DFT results

In experiments on ZnMoO4 (P2/c), the highest zone-centre phonon is 878 cm⁻¹ (powder, FT-Raman). We ran DFT-r2SCAN on ZnMoO4 (space group P-1) (remark: without LO-TO splitting) and found that its ω$_{max}$(Γ) is 996 cm⁻¹.

When orthorhombic InO(OH) (indium oxyhydroxide) (space group #31) is calculated with DFT-r2SCAN (remark: without LO-TO splitting), the ω$_{max}$(Γ) is 2664 cm⁻¹.

When rhombohedral Cs$_2$TiW$_3$O$_{12}$ (space group #166) is calculated with DFT-HSE06 (remark: without LO-TO splitting), the ω$_{max}$(Γ) is 968 cm⁻¹.

When Rb2BiSbTe4 (space group P2/m) is calculated with r2SCAN+rVV10 (remark: without LO-TO splitting), the ω$_{max}$(Γ) is 145 cm⁻¹.

When cubic NaLi$_2$Bi (space group #225) is calculated with DFT-r2SCAN (remark: without LO-TO splitting), the ω$_{max}$(Γ) is 283 cm⁻¹.

In the lab, V2O5 (Pmmn) shows a highest zone-centre phonon of 992 cm⁻¹ (Raman spectroscopy). When monoclinic V$_2$O$_5$ (vanadium pentoxide) (space group #5) is calculated with DFT-r2SCAN (remark: without LO-TO splitting), the ω$_{max}$(Γ) is 1080 cm⁻¹.

In experiments on ZnNi(CN)4 (P42/mcm), the highest zone-centre phonon is 2214 cm⁻¹ (powder, Raman spectroscopy). We ran DFT-r2SCAN on ZnNi(CN)4 (space group I-4m2) (remark: without LO-TO splitting) and found that its ω$_{max}$(Γ) is 2262 cm⁻¹.

We ran r2SCAN+rVV10 on orthorhombic Na$_2$PtSe$_2$ (space group #36) (remark: without LO-TO splitting) and found that its ω$_{max}$(Γ) is 234 cm⁻¹.

We ran DFT-r2SCAN on monoclinic Rb$_6$W$_2$MoO$_{12}$ (space group #12) (remark: without LO-TO splitting) and found that its ω$_{max}$(Γ) is 938 cm⁻¹.

We ran r2SCAN+rVV10 on hexagonal Be(N$_3$)Cl (space group #174) (remark: without LO-TO splitting) and found that its ω$_{max}$(Γ) is 2292 cm⁻¹.

When monoclinic Ba(N$_3$)Cl (space group #11) is calculated with DFT-r2SCAN (remark: without LO-TO splitting), the ω$_{max}$(Γ) is 2142 cm⁻¹.

When monoclinic Hg$_2$Ge$_2$O$_5$ (space group #5) is calculated with DFT-HSE06 (remark: without LO-TO splitting), the ω$_{max}$(Γ) is 929 cm⁻¹.

We ran DFT-r2SCAN on orthorhombic CaTaO$_2$N (calcium tantalum oxynitride) (space group #26) (remark: without LO-TO splitting) and found that its ω$_{max}$(Γ) is 969 cm⁻¹.

When monoclinic La$_3$ONS$_2$ (space group #12) is calculated with DFT-r2SCAN (remark: without LO-TO splitting), the ω$_{max}$(Γ) is 533 cm⁻¹.

We ran DFT-r2SCAN on orthorhombic dicalcium silicide (space group #62) (remark: without LO-TO splitting) and found that its ω$_{max}$(Γ) is 270 cm⁻¹.

When monoclinic ZrTi$_2$S$_6$ (space group #11) is calculated with r2SCAN+rVV10 (remark: without LO-TO splitting), the ω$_{max}$(Γ) is 375 cm⁻¹.

When InSbS2 (space group Pc) is calculated with DFT-r2SCAN (remark: without LO-TO splitting), the ω$_{max}$(Γ) is 345 cm⁻¹.

We ran DFT-HSE06 on hexagonal BaPb$_2$Cl$_3$F$_3$ (space group #189) (remark: without LO-TO splitting) and found that its ω$_{max}$(Γ) is 261 cm⁻¹.

In experiments on Na2CO3 (C2/m), the highest zone-centre phonon is 1425 cm⁻¹ (film, 80 K, infrared absorption). We ran DFT-r2SCAN on monoclinic Na$_2$CO$_3$ (sodium carbonate) (space group #15) (remark: without LO-TO splitting) and found that its ω$_{max}$(Γ) is 1453 cm⁻¹.

When tetragonal Mg$_2$SnGeP$_4$ (space group #82) is calculated with DFT-r2SCAN (remark: without LO-TO splitting), the ω$_{max}$(Γ) is 381 cm⁻¹.

In experiments on Nb2O5 (C2/m), the highest zone-centre phonon is 995 cm⁻¹ (N, 298 K). When R-niobium pentoxide is calculated with DFT-r2SCAN (remark: without LO-TO splitting), the ω$_{max}$(Γ) is 826 cm⁻¹.

We ran DFT-r2SCAN on orthorhombic KHoTi$_2$O$_6$ (space group #26) (remark: without LO-TO splitting) and found that its ω$_{max}$(Γ) is 825 cm⁻¹.

When cubic Cd$_3$BeTe$_4$ (space group #215) is calculated with DFT-r2SCAN (remark: without LO-TO splitting), the ω$_{max}$(Γ) is 383 cm⁻¹.

We ran r2SCAN+D4 on orthorhombic TiOCl$_2$ (titanyl chloride) (space group #44) (remark: without LO-TO splitting) and found that its ω$_{max}$(Γ) is 715 cm⁻¹.

We ran DFT-r2SCAN on monoclinic Mg(HCO$_2$)$_2$ (space group #14) (remark: without LO-TO splitting) and found that its ω$_{max}$(Γ) is 3040 cm⁻¹.

We ran r2SCAN+rVV10 on orthorhombic CsNbB$_2$O$_6$ (space group #31) (remark: without LO-TO splitting) and found that its ω$_{max}$(Γ) is 1526 cm⁻¹.

When cubic K$_2$CaBeF$_6$ (space group #225) is calculated with DFT-r2SCAN (remark: without LO-TO splitting), the ω$_{max}$(Γ) is 524 cm⁻¹.

We ran r2SCAN+rVV10 on SrI2 (space group Fm-3m) (remark: without LO-TO splitting) and found that its ω$_{max}$(Γ) is 90 cm⁻¹.

We ran r2SCAN+rVV10 on trigonal Tl$_2$SnAs$_2$Se$_6$ (space group #147) (remark: without LO-TO splitting) and found that its ω$_{max}$(Γ) is 276 cm⁻¹.

We ran r2SCAN+rVV10 on cubic Ba$_2$YPO$_6$ (space group #225) (remark: without LO-TO splitting) and found that its ω$_{max}$(Γ) is 769 cm⁻¹.

When tetragonal CuGaBr$_4$ (space group #112) is calculated with DFT-r2SCAN (remark: without LO-TO splitting), the ω$_{max}$(Γ) is 277 cm⁻¹.

When rhombohedral RbBiF$_6$ (rubidium hexafluorobismuthate) (space group #148) is calculated with DFT-r2SCAN (remark: without LO-TO splitting), the ω$_{max}$(Γ) is 553 cm⁻¹.